Computed values

trigonal Al2FeIr3 in P-3m1
functional: r2SCAN meta-GGA
net magnetization: 0.74 Bohr magnetons per atom

orthorhombic AlV2Zn5 in C222
functional: r2SCAN meta-GGA
net magnetization: 0.63 Bohr magnetons per atom

trigonal AcCuO6Te in P312, under +1.2% shear between [11-20] and [0001]
functional: mBEEF
net magnetization: 0.22 Bohr magnetons per atom

Ta2Ti2CN3 in Pm, on the lattice of Ta2W2CN3
functional: HSE06 hybrid DFT
net magnetization: 0.31 Bohr magnetons per atom

orthorhombic Fe2Ga3InMn2 in Fmmm
functional: GGA-PBEsol
remark: not the ground state
net magnetization: 1.08 Bohr magnetons per atom

Ti3Cu4 in I4/mmm, +1% uniaxial strain along [001]
functional: HISS
net magnetization: 0.09 Bohr magnetons per atom

orthorhombic iron platinum in Fddd
functional: LAK
net magnetization: 1.81 Bohr magnetons per atom
experimental value: FePt (P4/mmm): saturation moment per atom 1.7 μB (magnetization)

cubic CHf3N3Ru in Pm-3m, keeping the Hf3ZrCN3 lattice
functional: WC
net magnetization: 0.00 Bohr magnetons per atom